| Compound | Space group | Functional | Remark | Formation energy from the elements [eV per atom] | lab value |
|---|---|---|---|---|---|
| intermetallic Zr4MoPd | P4/mmm | r2SCAN | - | -0.22 | - |
| CsICl2 | P63/mmc | r2SCAN | - | -1.33 | CsICl2 (R-3m): formation enthalpy -511 kJ/mol (powder, reaction calorimetry with aqueous silver nitrate) |
| intermetallic TiHfCr4 | F-43m | r2SCAN | - | 0.09 | - |
| CaPd3ZnAl | P2/m | r²SCAN+rVV10 | - | -0.73 | - |
| copper tin arsenide (CuSn2As3) | Cc | PET-MAD-S 1.6 (machine-learned potential) | - | -0.08 | - |
| Hf3GeO8 | Pmmm | HSE06 | - | -3.04 | - |
| barium strontium iridium germanide (BaSrIr2Ge6) | Amm2 | PET-OMAD-S (machine-learned potential) | - | -0.57 | - |
| intermetallic W3Rh | Immm | LDA | doubtful: it includes the strain energy of another functional's geometry | 0.15 | - |
| hafnium palladium nitride (Hf2PdN) | R3m | OFR2 | - | -1.22 | - |
| magnesium cadmium mercury selenide (MgCd2Hg2Se5) | Imm2 | PET-OMAD-S (machine-learned potential) | - | -0.55 | - |
| intermetallic Ti2Zn3Ga | Pmm2 | vdW-DF3-opt2 | doubtful: it includes the strain energy of another functional's geometry | -0.29 | - |
| BaAgSiGe2 | I4mm | LAK | doubtful: it includes the strain energy of another functional's geometry | -0.14 | - |
| RbBi2 | Fd-3m | WC | - | -0.31 | - |
| Cd3N2 | R-3c | SevenNet-0 (machine-learned potential) | - | 0.54 | Cd3N2 (Sc2O3 type, Ia-3): formation enthalpy 38.6 kcal/mol (298 K) |
| Ti3Mo3Ge2Si | P-62m | HSE06 | - | -0.58 | - |
| zinc mercury titanium oxide (ZnHgTi2O6) | R3 | MS2 | doubtful: it includes the strain energy of another functional's geometry | -2.18 | - |